Simulation summary

Formula & Space group & System & Functional & Remark & Computed minimum vertical band gap [eV] & lab value \\
\hline
In$_{2}$SeS & Pm & two-dimensional crystal, 2 layers & hybrid DFT (HSE06) & - & 2.104 & - \\
ZrSiN$_{2}$F$_{2}$ & - & (010) surface slab, about 7 Å thick (on the ordered crystal's own axes), with Br for the outermost F & HSE06@PBE & - & 4.291 & - \\
SnGeSb$_{2}$Te$_{5}$ & Cm & (0 1 0) surface plane, 12.4 Å film & HSEsol & - & 0.786 & - \\
zinc-blende aluminum arsenide & - & (1 1 0) surface plane, 6.1 Å film & BLYP & - & 0.727 & bulk AlAs (F-43m): smallest direct gap = 3.1 eV \\
orthorhombic magnesium germanium nitride & - & (1 0 0) surface plane, 5.5 Å film & HSE03 & - & 2.496 & MgGeN2 (Pna21): band gap = 4.28 eV (film, optical transmittance) \\
SrAl$_{2}$Si$_{2}$ & P$\bar{3}$m1 & (11$\bar{2}$0) surface plane, 10.4 Å film & WC & doubtful: the gap is so narrow that the bands may be crossed or inverted & 0.426 & - \\
GeSb$_{2}$Se$_{2}$Te$_{2}$ & Cm & - & hybrid DFT (HSE06) & doubtful: the step to a band edge, which was taken from another method's bands, may not hold here & 0.298 & - \\
GaAl$_{5}$N$_{6}$ & - & (10$\bar{1}$0) surface slab, about 9 Å thick ({11-20} on the underlying hexagonal axes) & hybrid DFT (HSE06) & - & 4.090 & - \\